tetragonal BaIrAgIn2 (I4mm, no. 107) (-0.5% uniaxial deformation along [110]) was studied in r²SCAN, where its lattice constant a equals 4.608 Å, its lattice parameter c equals 11.93 Å, its crystal density equals 8.743 g/cm³, its average nearest-neighbor distance equals 2.865 Å, its minimum first-shell distance around Ba equals 3.489 Å and its maximum first-shell bond length around barium equals 3.863 Å.
cubic BaMn3Co4O12 (Im-3, no. 204) was studied in PBE+U, where its lattice constant a equals 7.446 Å.
Al2SeS (P-6m2) (+1.5% biaxial strain in the (0001) plane) was studied in PBE+D3(BJ), where its lattice constant a equals 3.691 Å, its lattice parameter c equals 15.86 Å, its crystal density equals 2.929 g/cm³, its average nearest-neighbor distance equals 2.397 Å, its minimum first-shell distance around Se equals 2.441 Å and its maximum first-shell bond length around selenium equals 2.441 Å.
monoclinic Mn3OF5 (C2/m, no. 12) was studied in PBE+U, where its lattice constant a equals 9.416 Å, its unit-cell edge length b equals 7.133 Å, its lattice parameter c equals 7.550 Å and its lattice angle β of the conventional cell equals 111.5 °.
Within PBE, orthorhombic V7CrAs2P4 (Cmcm, no. 63) is found to have a lattice constant a of 3.269 Å, a unit-cell edge length b of 13.39 Å and a lattice parameter c of 17.49 Å.
Within PBEsol, monoclinic CrReS4 (P2/m, no. 10) is found to have a lattice constant a of 4.960 Å, a unit-cell edge length b of 3.088 Å, a lattice parameter c of 5.716 Å, a crystal density of 6.951 g/cm³, an average nearest-neighbor distance of 2.261 Å and a lattice angle β of the conventional cell of 90.19 °.
Within PBEsol, trigonal Hf2ZrMoN4 (P3m1, no. 156) is found to have a lattice constant a of 3.041 Å, a lattice parameter c of 11.36 Å, a crystal density of 10.95 g/cm³, an average nearest-neighbor distance of 2.234 Å, a minimum first-shell distance around Zr of 2.307 Å and a maximum first-shell bond length around zirconium of 2.327 Å.
Within PBEsol, CsCl-type MgY is found to have a lattice constant a of 3.758 Å, a crystal density of 3.542 g/cm³ and an average nearest-neighbor distance of 3.255 Å. In the lab, it shows a = 3.796 Å (experiment quoted from Pearson's Handbook).
Within PBE+U, orthorhombic Na3Mn2TaO6 (Fddd, no. 70) is found to have a lattice constant a of 6.545 Å, a unit-cell edge length b of 9.186 Å and a lattice parameter c of 19.08 Å.
Within rev-vdW-DF2, trigonal B2NAs (P3m1, no. 156) (at a pressure of 2 GPa) is found to have a lattice constant a of 2.736 Å, a lattice parameter c of 19.54 Å, a crystal density of 4.345 g/cm³ and an average nearest-neighbor distance of 1.775 Å.
rhombohedral Cs4MnPd3F12 (R-3m, no. 166) was studied in PBE+U, where its lattice constant a equals 6.343 Å and its lattice parameter c equals 31.98 Å.
Within PBEsol, hexagonal LuRe6Sn6 (P6/mmm, no. 191) is found to have a lattice constant a of 5.464 Å, a lattice parameter c of 9.276 Å, a crystal density of 13.88 g/cm³, an average nearest-neighbor distance of 2.809 Å, a minimum first-shell distance around Lu of 3.155 Å and a maximum first-shell bond length around lutetium of 3.562 Å.